r2SCAN predicts that LaMnNSi in P4/nmm (FM ordering) has a magnetic moment per atom of 0.52 μ_B/atom.

r2SCAN gives Cl6KMnNa in C2 (magnetic ordering: 120° spiral) a magnetic moment per atom of 0.00 μ_B/atom.

DD-PBE0 predicts that Br6CdCrK in P312 has a magnetic moment per atom of 0.33 μ_B/atom.

LDA gives Mn3Mo in Cmcm a magnetic moment per atom of 0.70 μ_B/atom.

PBEsol gives Gd6CoTe2 in P-62m (-1% uniaxial strain along [0001]) a magnetic moment per atom of 4.95 μ_B/atom.

r2SCAN+SOC predicts that CsCl-type CoSi in Pm-3m has a magnetic moment per atom of 0.46 μ_B/atom.

r2SCAN gives FeRh2S4 in P-1 (+2% uniaxial deformation along [001], cell otherwise fixed) a magnetic moment per atom of 0.00 μ_B/atom.

r2SCAN predicts that Cd3Fe2Y4 in P2/m (with the lattice vectors of Mg3Y4Fe2) has a magnetic moment per atom of 0.40 μ_B/atom.

mBEEF predicts that Co5Ru3 in Cmmm has a magnetic moment per atom of 1.36 μ_B/atom.

PBEsol+SOC predicts that CeCu2Pb2 in I4/mmm has a magnetic moment per atom of 0.16 μ_B/atom.

r2SCAN+rVV10 predicts that CoFe4Ni15 in P4/mmm (at a pressure of 6 GPa) has a magnetic moment per atom of 1.26 μ_B/atom.

HSE06 gives ordered FeCl0.5I2.5 in Amm2 a magnetic moment per atom of 1.00 μ_B/atom.

MS0 predicts that BiNi2F9 in P321 has a magnetic moment per atom of 0.17 μ_B/atom.

HLE17 gives wolframite-type MoNiO4 (under biaxial strain of -3% in the (001) plane) a magnetic moment per atom of 0.33 μ_B/atom.

LDA predicts that Co4MnTi in F-43m has a magnetic moment per atom of 1.30 μ_B/atom.

vdW-DF2 predicts that Ag7Mo in I4/mmm (remark: not the ground state) has a magnetic moment per atom of 0.00 μ_B/atom.

PBEsol gives Co3Ir3W2 in P-6m2 (under biaxial strain of -1.5% in the (11-20) plane) a magnetic moment per atom of 0.15 μ_B/atom.

HISS gives Co3CuPt3 in Cm a magnetic moment per atom of 1.03 μ_B/atom.

OFR2 predicts that CuIn2MnS4 in Fmm2 has a magnetic moment per atom of 0.53 μ_B/atom.

mTASK gives AlF6NiTl in P312 (under biaxial strain of +1.2% in the (0001) plane) a magnetic moment per atom of 0.22 μ_B/atom.

r2SCAN gives Ag3Ni5 in Fmmm (-3.6% uniaxial deformation along [100], cell otherwise fixed) a magnetic moment per atom of 0.36 μ_B/atom.

r2SCAN gives Au5Cr in Cmmm (-1.2% strain applied along the [010] axis) a magnetic moment per atom of 0.74 μ_B/atom.

OFR2 predicts that AlNi2Pd in P4/mmm (with the lattice vectors of PdPt2Al) has a magnetic moment per atom of 0.20 μ_B/atom.

PBEsol+SOC gives Y2Co5P2 in P4/mmm a magnetic moment per atom of 0.06 μ_B/atom.

HSE06 predicts that Ca2MnSe3 in Cmcm (FM ordering) has a magnetic moment per atom of 0.83 μ_B/atom.

LDA predicts that Ge3MoRu4 in I4/mmm has a magnetic moment per atom of 0.14 μ_B/atom.

r2SCAN gives Mn2NbS4 in C2/m (remark: doubtful: it relaxed to a cell whose proportions differ from the given one's by over 8%) a magnetic moment per atom of 1.31 μ_B/atom.

rVV10 gives C4H8CuN2O4 in P21/c (at a pressure of 6 GPa) a magnetic moment per atom of 0.05 μ_B/atom.

When FeGe (cubic B20, P213) is measured, the saturation moment per atom is 0.5 μB. PBEsol predicts that hexagonal FeGe has a magnetic moment per atom of 0.64 μ_B/atom.

WC predicts that Cl4FePd in I-4 (↑↓↑↓ spin order) has a magnetic moment per atom of 0.00 μ_B/atom.

TM gives CrSbZr in Pnma a magnetic moment per atom of 0.00 μ_B/atom.

MGGAC gives CoFe5Ni3Pt in P4mm a magnetic moment per atom of 1.88 μ_B/atom.